Calculated properties

Calculations on Ag2Sb2MnSe6 (C2/m) with HSE06 hybrid DFT yield a net magnetic moment μ of 0.4 μ_B/atom.
Calculations on monoclinic NbTe2 (C2/m) (+2.25% [010] uniaxial strain) with SevenNet-l3i5 (machine-learned potential) yield a volume per atom of 29 Å^3/atom. As measured, unstrained NbTe2 (C2/m) has a volume of 26.20 Å³/atom (diffraction).